First-principles data

According to PET-MAD-S 1.6 (machine-learned potential), cubic Ag$_{2}$O has a C$_{11}$ of 82.40 GPa, a C$_{12}$ of 79.68 GPa and a C$_{44}$ of -1.88 GPa.
According to MACE-MPA-0 (machine-learned potential), In$_{2}$O in Pn$\bar{3}$m has a C$_{11}$ of 40.23 GPa, a C$_{12}$ of 35.54 GPa and a C$_{44}$ of -5.21 GPa.
According to DFT-PBEsol, TiO$_{2}$ in P4$_{2}$/mnm (cell parameters taken from SnO$_{2}$) (remark: doubtful) has a C$_{11}$ of 145.6 GPa, a C$_{12}$ of 33.72 GPa, a VRH Poisson's ratio of 0.181 and a longitudinal sound velocity v$_{l}$ (polycrystalline) of 7.451 km s⁻¹. In the lab, unstrained TiO2 (P42/mnm) shows a C12 of 175 GPa (single crystal, 300 K). In the lab, unstrained TiO2 (rutile, P42/mnm) shows a C11 of 266 GPa (single crystal), a Poisson's ratio of 0.278 (single crystal, 298 K, Hill average from single-crystal constants, ultrasonic pulse) and a longitudinal speed of sound of 9.15 km/s (polycrystal).
According to r2SCAN+D3(BJ), bcc Ti (remark: doubtful: the cell is unstable against strain in DFT) has a C$_{11}$ of 90.96 GPa, a C$_{12}$ of 127.0 GPa and a C$_{44}$ of 43.03 GPa.
According to CHGNet 0.3.0 (machine-learned potential), VZnBaO₄ in I4mm has a C$_{11}$ of 174.2 GPa, a C$_{12}$ of 74.75 GPa, a C$_{13}$ of 37.09 GPa, a C$_{33}$ of 120.1 GPa and a C$_{44}$ of -2.48 GPa.
According to MACE-MPA-0 (machine-learned potential), PbMgSSe in P3m1 has a C$_{11}$ of 49.71 GPa, a C$_{12}$ of 27.48 GPa, a C$_{13}$ of 27.77 GPa, a C$_{33}$ of 65.55 GPa and a C$_{44}$ of -1.38 GPa.
According to GFN1-xTB (tight binding), rock-salt InAs in Fm$\bar{3}$m has a C$_{11}$ of 293.9 GPa, a C$_{12}$ of -7.40 GPa and a C$_{44}$ of -5.58 GPa.
At the DFT-r2SCAN level, NaCl-type TlBr (cell parameters taken from TlCl) shows a C$_{11}$ of 77.64 GPa, a C$_{12}$ of 10.48 GPa and a C$_{44}$ of 0.18 GPa.
According to PET-OMat-S (machine-learned potential), CrAgSSe in R3m has a C$_{11}$ of 109.4 GPa, a C$_{12}$ of 48.08 GPa, a C$_{13}$ of 49.64 GPa, a C$_{33}$ of 89.94 GPa and a C$_{44}$ of -12.71 GPa.
At the PET-OMat-S (machine-learned potential) level, Ga$_{2}$SbPAs$_{2}$ in I$\bar{4}$m2 shows a C$_{11}$ of 75.59 GPa, a C$_{12}$ of 21.82 GPa, a C$_{13}$ of 42.97 GPa, a C$_{33}$ of 95.77 GPa and a C$_{44}$ of -141.6 GPa.
At the PET-OMat-S (machine-learned potential) level, fcc Cd shows a C$_{11}$ of 57.92 GPa, a C$_{12}$ of 29.42 GPa and a C$_{44}$ of -3.51 GPa.
At the PET-OMat-S (machine-learned potential) level, Pd3Cu3Sn2 in R3m shows a C$_{11}$ of 179.8 GPa, a C$_{12}$ of 120.2 GPa, a C$_{13}$ of 90.27 GPa, a C$_{33}$ of 196.6 GPa and a C$_{44}$ of 13.68 GPa.
According to PET-OMat-S (machine-learned potential), RhGe in Pm$\bar{3}$m has a C$_{11}$ of 128.7 GPa, a C$_{12}$ of 173.9 GPa and a C$_{44}$ of 21.44 GPa.
According to MACE-MPA-0 (machine-learned potential), BiLiO$_{2}$ in R$\bar{3}$m has a C$_{11}$ of 142.7 GPa, a C$_{12}$ of 79.05 GPa, a C$_{13}$ of 27.62 GPa, a C$_{33}$ of 91.73 GPa and a C$_{44}$ of 16.27 GPa.
At the PET-MAD-S 1.6+D3(BJ) (machine-learned potential) level, K5LiS3 in P-62m shows a C$_{11}$ of 34.43 GPa, a C$_{12}$ of 28.88 GPa, a C$_{13}$ of 1.57 GPa, a C$_{33}$ of 17.66 GPa and a C$_{44}$ of -478.1 GPa.
According to DFT-r2SCAN, ScLaO$_{3}$ in P3m1 (remark: doubtful: the cell is unstable against strain in DFT) has a C$_{11}$ of 195.3 GPa, a C$_{12}$ of 157.9 GPa, a C$_{13}$ of 79.71 GPa, a C$_{33}$ of 139.1 GPa and a C$_{44}$ of 64.43 GPa.
According to SevenNet-0 (machine-learned potential), fluorite-type MgF$_{2}$ has a C$_{11}$ of 229.8 GPa, a C$_{12}$ of 33.93 GPa and a C$_{44}$ of -3.68 GPa.
According to DFT (LDA), Ni in Im$\bar{3}$m (remark: doubtful: the cell is unstable against strain in DFT) has a C$_{11}$ of 213.1 GPa, a C$_{12}$ of 271.4 GPa and a C$_{44}$ of 199.4 GPa.
At the PET-MAD-S 1.6 (machine-learned potential) level, Ag5FCl4 in I4/mmm shows a C$_{11}$ of 50.65 GPa, a C$_{12}$ of 35.41 GPa, a C$_{13}$ of 38.99 GPa, a C$_{33}$ of 72.80 GPa and a C$_{44}$ of -1.78 GPa.
According to SevenNet-0 (machine-learned potential), K2VNbO6 in Fm-3m has a C$_{11}$ of 119.3 GPa, a C$_{12}$ of 189.8 GPa and a C$_{44}$ of 80.41 GPa.
According to PET-OMAD-S (machine-learned potential), PdVGe in P4/nmm has a C$_{11}$ of 197.2 GPa, a C$_{12}$ of 187.7 GPa, a C$_{13}$ of 107.3 GPa, a C$_{33}$ of 317.8 GPa and a C$_{44}$ of -37.15 GPa.
According to MACE-MPA-0 (machine-learned potential), SnZnO2 in P3m1 (remark: doubtful: it relaxed to a cell whose proportions differ from the given one's by over 8%) has a C$_{11}$ of 122.8 GPa, a C$_{12}$ of 60.92 GPa, a C$_{13}$ of 4.94 GPa, a C$_{33}$ of 22.31 GPa and a C$_{44}$ of -3.87 GPa.
At the SevenNet-l3i5 (machine-learned potential) level, ZnPbTe$_{2}$ in R$\bar{3}$m shows a C$_{11}$ of 44.35 GPa, a C$_{12}$ of 52.05 GPa, a C$_{13}$ of 30.87 GPa, a C$_{33}$ of 66.76 GPa and a C$_{44}$ of -4.90 GPa.
According to PET-OMat-S (machine-learned potential), Ba2HfVS6 in P-3m1 has a C$_{11}$ of 72.40 GPa, a C$_{12}$ of 30.67 GPa, a C$_{13}$ of 13.99 GPa, a C$_{33}$ of 77.89 GPa and a C$_{44}$ of -0.61 GPa.